Q: What does PBEsol give for TiSSe in No. 24?
A: The directionally averaged hole effective mass (harmonic mean) is 0.770 m0.

Q: What does WC give for Ca4Sn2S3O5 in No. 6 (biaxially strained by +1% in the (001) plane)?
A: The calculated electronic band gap is 0.70 eV.

Q: What does PBEsol give for Pb4CdS4Te in No. 87 (remark: doubtful)?
A: The directionally averaged hole effective mass (harmonic mean) is 0.384 m0.

Task: estimate the PBEsol result for Cu2CoCrO4 in No. 164 (FM configuration).
Answer: V/N 10.2 Å³/atom

Q: What does PBEsol give for ordered RbTa0.5Nb0.5O3 in No. 44?
A: The calculated Eg^dir is 2.072 eV.

Q: What does HSE06+D3(BJ) give for C12H14Cl4N4O2Pt in No. 2 (under 3 GPa pressure)?
A: The calculated Eg^dir is 2.784 eV.

Task: estimate the HSE06 result for AgAuAl2S4 in P2221.
Answer: calculated electronic band gap 2.40 eV

Task: estimate the PBEsol result for BaCu4P2 in No. 166 (biaxially strained by -2% in the (0001) plane).
Answer: electronic DOS in a window of about ±0.2 eV centered on the Fermi energy 0.309 states/eV per atom, strain energy 9.540 meV atom⁻¹ and average in-plane normal stress (+ tensile, − compressive) -4.668 GPa

Task: estimate the PET-OMAD-S+D3(BJ) (machine-learned potential) result for LaH2Br in R-3m.
Answer: compression modulus 44 GPa

Task: estimate the PBEsol result for CoCu4In7 in No. 35.
Answer: V/N 18.1 Å³/atom

Q: What does EAM (force field) give for Ti2Co3Al2 in No. 160 (remark: doubtful: it relaxed to a cell whose proportions differ from the given one's by over 8%; without LO-TO splitting)?
A: The maximum zone-center phonon frequency (no LO-TO splitting) is 306 cm^-1.

Q: What does PBEsol+D3(BJ) give for SrAg2Al3 in P6/mmm?
A: The calculated electronic band gap is 0.00 eV.

Task: estimate the HSE06 result for Na2MgH4 in No. 139.
Answer: compression modulus 32 GPa

Task: estimate the PET-MAD-S 1.6 (machine-learned potential) result for RhSiS in No. 14.
Answer: heat of formation -0.63 eV atom⁻¹

Task: estimate the PBEsol result for EuSrTi2O6 in I-42m.
Answer: V/N 11.7 Å³/atom

When C10H6F6N2O2 (P-1) at ambient pressure is measured, the volume is 10.64 Å³/atom (294 K, diffraction).
Task: estimate the MACE-MPA-0+D3(BJ) (machine-learned potential) result for C10H6F6N2O2 in P-1 (at 6 GPa).
Answer: V/N 8.4 Å³/atom

Q: What does PBEsol give for CoRh in No. 62?
A: The compression modulus is 237 GPa.

Task: estimate the HSE06 result for Ti8W in No. 139.
Answer: electronic DOS in a window of about ±0.2 eV centered on the Fermi energy 1.333 states/eV per atom

Task: estimate the r2SCAN result for TiFe2Al in No. 123.
Answer: electronic DOS in a window of about ±0.2 eV centered on the Fermi energy 0.934 states/eV per atom, average band velocity magnitude at EF 1.960 10⁵ m/s, DOS spin polarization near EF -75.72 % and highest spin magnetic moment among all atomic sites 0.528 μB

Task: estimate the revTPSS result for YRu3AlBi in No. 187.
Answer: electronic DOS in a window of about ±0.2 eV centered on the Fermi energy 0.937 states/eV per atom, DOS spin polarization near EF -9.43 % and highest spin magnetic moment among all atomic sites 0.262 μB

Q: What does non-SCC DFTB (tight binding) give for α-quartz silicon(IV) oxide in No. 154?
A: The energy difference ΔE with respect to the P41212 phase is -1.77 meV atom⁻¹.

Q: What does LDA give for ordered PbGe0.25Si1.75 in No. 156 (keeping the Sn4GeSi7 lattice)?
A: The electronic DOS in a window of about ±0.4 eV centered on the Fermi energy is 0.280 states/eV per atom.

Q: What does TASK give for MgY2SiN4 in I-42m?
A: The CBM effective mass is 0.69 m0.

Q: What does PBEsol give for CrFe5Si2 in No. 139 (remark: doubtful)?
A: The compression modulus is 247 GPa.